Computed values

## Sc2SrO4 [Ama2, orthorhombic]
MS1 results
remark: doubtful
m_h* (harmonic average over directions): 7.364 mₑ

## SrMgZnGa2 [I-4m2], +0.75% biaxial strain in the (110) plane
DFT-HSE06 results
minimum optical phonon frequency ω_min at the Γ point (imaginary modes negative): 91.40 1/cm

## FeMn2CrTa2 [C2/m, monoclinic]
rVV10 results
remark: doubtful: it includes the strain energy of another functional's geometry
formation enthalpy: -0.2 eV/atom

## Cd3SnSe4 [I-42m], +1% uniaxial strain along [100]
mBEEF results
energy relative to the unstrained structure: 0.142 meV per atom
longitudinal stress in uniaxial tension (+) or compression (−): 0.184 GPa

## ordered Mg0.75Zn0.25O [R-3m, rhombohedral]
DFT-HSE06 results
theoretical bandgap energy: 5.1 eV

## Al3CuNi2 [P-3m1, trigonal]
RPA@r2SCAN results
remark: doubtful: it includes the strain energy of another functional's geometry
formation enthalpy: -0.5 eV/atom

## hexagonal GaTe, +1.2% [1-100] uniaxial strain
HSE06+D3 results
theoretical bandgap energy: 0.9 eV
measured: GaTe (P63/mmc): smallest direct gap 1.45 eV (film, optical transmission)

## Cr6AlGe [Pm-3]
DFT-r2SCAN results
V/N: 12 Å³/atom

## zinc blende InSb [F-43m, cubic], -1.2% [001] uniaxial strain
PBE0 results
remark: doubtful: the run may have ended in a false, metastable or unconverged electronic or spin state
theoretical bandgap energy: 0.2 eV
measured: unstrained InSb (F-43m): band gap 0.17 eV (298 K, direct)

## PtAs [P-3m1, trigonal]
rMS-RPBEl results
DOS within ~0.2 eV of E_F: 0.351 states/eV per atom
average electron speed at the Fermi level: 9.227 10⁵ m/s

## rock salt BaO [Fm-3m, cubic]
DSH results
theoretical bandgap energy: 4.6 eV
measured: band gap 4.0 eV (rocksalt)

## In3AgAs2S2 [P-4m2, tetragonal], at a pressure of 3 GPa
DFT-HSE06 results
remark: without LO-TO splitting
maximum zone-center phonon frequency (no LO-TO splitting): 308 1/cm

## ordered ZrCuSiAs0.5P0.5 [P4mm, tetragonal]
DFT-PBEsol results
V/N: 15 Å³/atom

## Zn2Mg2BeTe5 [R3m, rhombohedral], +2.4% [1-100] uniaxial strain
DFT-HSE06 results
theoretical bandgap energy: 2.5 eV

## 1T-TaSe2 [P-3m1], +2% uniaxial strain along [1-100]
rVV10 results
remark: without LO-TO splitting
maximum zone-center phonon frequency (no LO-TO splitting): 246 1/cm

## ordered In0.75Ga0.25Te0.5Se0.25S0.25 [Cm, monoclinic]
HSE06+D3(BJ) results
minimum optical phonon frequency ω_min at the Γ point (imaginary modes negative): 40.12 1/cm

## WZrSe2Te2 [P3m1, trigonal]
DFT-HSE06 results
DOS within ~0.2 eV of E_F: 0.239 states/eV per atom

## Al2Ir5La [I4/mmm, tetragonal]
DFT-PBEsol results
V/N: 15 Å³/atom

## ZrLu2O5 [C2/c, monoclinic]
DFT-PBEsol results
bulk modulus: 163 GPa

## KIrS2 [R3m], -1.5% uniaxial strain along [0001]
SOGGA11-X results
theoretical E_g (direct): 4.518 eV
energy relative to the unstrained structure: 1.319 meV per atom
longitudinal stress in uniaxial tension (+) or compression (−): -1.482 GPa

## MgZr2Rh3 [P4/mmm], on the lattice of MgTi2Rh3
DFT-r2SCAN results
electrical resistivity at 300 K: 36 uOhm cm

## CrTi2N [P-3m1, trigonal]
DFT-HSE06 results
DOS within ~0.4 eV of E_F: 0.455 states/eV per atom
highest spin moment of any atom: 3.598 μB

## SnHf2SSe5 [P3m1, trigonal], +2.4% [11-20] uniaxial strain
r2SCAN+D3(BJ) results
a-axis lattice constant: 3.763 Å
lattice parameter c: 18.45 Å
density: 6.535 g/cc
mean NN distance: 2.644 Å
minimum first-shell coordination distance d_min of Sn: 2.681 Å
longest Sn–X distance (X = first-shell neighbor): 2.712 Å

## MgYAg2 [Fm-3m]
DFT (LDA) results
DOS within ~0.2 eV of E_F: 0.775 states/eV per atom
average electron speed at the Fermi level: 4.904 10⁵ m/s

## ZnLaSi [P-6m2, hexagonal], +1% (0001) biaxial strain
DFT-HSE06 results
DOS within ~0.2 eV of E_F: 0.507 states/eV per atom
average electron speed at the Fermi level: 4.610 10⁵ m/s
energy relative to the unstrained structure: 2.672 meV per atom
average in-plane stress (tensile positive): 1.902 GPa

## ordered Sn0.375Si0.125Ge0.5 [Cm, monoclinic]
DFT-PBEsol results
theoretical bandgap energy: 0.0 eV

## PtSrH4 [Immm, orthorhombic]
DFT-r2SCAN results
density: 6.435 g/cc
mean NN distance: 1.811 Å
a-axis lattice constant: 4.240 Å
unit-cell parameter b: 4.934 Å
lattice parameter c: 7.074 Å
mean Sr-site bond distance (CN = 12): 2.710 Å

## cubic perovskite FeSrO3
SevenNet-l3i5 (machine-learned potential) results
V/N: 12 Å³/atom

## AlIn5P6 [P3m1, trigonal]
M06 results
theoretical E_g (direct): 1.942 eV

## VNbO5 [P4/nmm, tetragonal], at a pressure of 6 GPa
DFT-PBEsol results
minimum optical phonon frequency ω_min at the Γ point (imaginary modes negative): -96.57 1/cm

## ordered HgSe0.25Te0.75 [P3m1, trigonal], constrained to the Hg4STe3 lattice
DFT-r2SCAN results
minimum optical phonon frequency ω_min at the Γ point (imaginary modes negative): 13.45 1/cm

## Pb2VI6 [C2/m, monoclinic]
DFT (LDA) results
V/N: 37 Å³/atom